Simulation summary

Cu₃Y₂ [Cmcm, #63] / r²SCAN / V/N: 19.6 A^3/atom
GaS₃Se₂Y₆ [C2/m, #12], neutral gallium vacancy (VGa), Ga-rich / r²SCAN+rVV10 / formation energy: 2.26 eV
Bi₃LuO₆ [R3̄, #148] / DD-RSH-CAM with spin-orbit coupling / calculated energy band gap: 4.08 eV
A15 trimolybdenum silicide [Pm3̄n, #223] / GGA-PBEsol / V/N: 14.4 A^3/atom; vs lab value: volume = 14.64 Å³/atom (diffraction)
ordered Ba₀.₅Sr₀.₅O₂ [Cmmm, #65] / r²SCAN+rVV10 / elongation ratio of the Wulff shape: 1.05 / flatness of the equilibrium crystal shape: 1.364 / area fraction of the dominant facet family in the Wulff shape: 41 % / surface energy weighted by Wulff facet area fractions: 0.56 J m-2 / E_form (5 nm NP): -2.051 eV/atom / Wulff crystal sphericity: 0.80
MnNdO₄ [I4₁/amd, #141] / HSE06 (remark: 4f levels left out) / calculated energy band gap: 3.22 eV
Sr3Ge2O7 [I4/mmm] / HSE06 / calculated Eg^dir: 3.94 eV / bandgap calculated with spin–orbit coupling (SOC): 3.38 eV
(2̄12) N₈Nb₃Zr₄ surface [P1̄, #2] / r²SCAN / surface energy: 1.38 J m-2
Ni₂Pd [I4/mmm, #139] / r²SCAN / calculated energy band gap: 0.00 eV
AsCePd₅ [R3̄, #148] / r²SCAN / V/N: 17.5 A^3/atom
stannite-type copper zinc germanium sulfide / r²SCAN / V/N: 18.5 A^3/atom
beta-gallium selenide [P6₃/mmc, #194] / DD-RSH-CAM with spin-orbit coupling / calculated energy band gap: 1.93 eV; vs lab value: band gap = 2.0 eV
B₆Ta₂Zr [P6/mmm, #191] / r²SCAN (remark: with spin-orbit coupling) / signed distance to the hull of all other phases (positive above): 41 meV/atom
Ge₃Li₂Zn [P3m1, #156] / r²SCAN / bulk modulus B: 59 GPa
potassium calcium bromide [Pnma, #62], neutral calcium vacancy (VCa), Ca-rich / r²SCAN+rVV10 / formation energy: 8.47 eV
LuSb15Br48 [Cm], (22-1) surface / r²SCAN+rVV10 / surface energy: 0.18 J m-2
(001) Nb₄V₃ surface [Fmmm, #69] / r²SCAN / surface energy: 2.11 J m-2
Sc3GaO6 [Ia-3] / r²SCAN / surface energy weighted by Wulff facet area fractions: 1.035 J m-2 / area fraction of the dominant facet family in the Wulff shape: 100 % / flatness of the equilibrium crystal shape: 1 / elongation ratio of the Wulff shape: 1 / Wulff crystal sphericity: 0.85 / E_form (5 nm NP): -3.265 eV/atom
LaMoO₄ [P2₁/c, #14] / r²SCAN / bulk modulus B: 132 GPa
(310) Al₃Zr₅ surface [I4/mcm, #140] / r²SCAN / surface energy: 1.91 J m-2
IrSiY [Pnma, #62] / r²SCAN / transport spin polarisation Pt (negative for minority spin): 0.00 % / smallest principal plasma frequency: 2.12 eV / maximum directional plasma frequency ωp,max: 3.04 eV / bulk resistivity times mean free path, ρ0λ: 28.3 10⁻¹⁶ Ω m² / ρ × λ (best axis): 21.2 10⁻¹⁶ Ω m² / highest ρλ among the transport axes: 38.5 10⁻¹⁶ Ω m²
In₁₅P₈Sb₈V [C2, #5] / r²SCAN+rVV10 / maximum atomic magnetic moment μ_max: 1.82 μB / magnetization: 0.00 T / min(E_non-FM) − EFM: -1 meV per magnetic atom
(100) O₉ScV₃ surface [C2/c, #15] / r²SCAN / surface energy: 0.78 J m-2
(111) Ga₂NTa₄ surface [Pbam, #55] / r²SCAN / surface energy: 2.33 J m-2
(100) Cu₂HgSe₂SiTe₂ surface [C2, #5] / r²SCAN / VBM depth below vacuum: 4.81 eV
LuTa3O9 [P21/m] / HSE06 / calculated Eg^dir: 4.28 eV / bandgap calculated with spin–orbit coupling (SOC): 4.10 eV
(011̄5) Au₂Y₂Zn₁₅ surface [R3̄m, #166] / r²SCAN / surface energy: 1.20 J m-2
As₄In₂SnZn [I4̄2m, #121] / r²SCAN / E_form: -0.32 eV/atom
YCu2Sb2 [Cmcm] / r²SCAN / E_form: -0.53 eV/atom
Cu₂GeSTe₃Zn [P1, #1] / r²SCAN / theoretical density: 5.69 g cm⁻³ / signed distance to the hull of all other phases (positive above): 56 meV/atom / cohesive energy: 3.15 eV/atom
inverse trirutile Cr₂O₆W [P4₂/mnm, #136] / r²SCAN+U / E_form: -2.32 eV/atom
Hg₂NpO₄ [P1̄, #2] / r²SCAN+rVV10 / maximum atomic magnetic moment μ_max: 0.98 μB / magnetization: 0.00 T / min(E_non-FM) − EFM: -8 meV per magnetic atom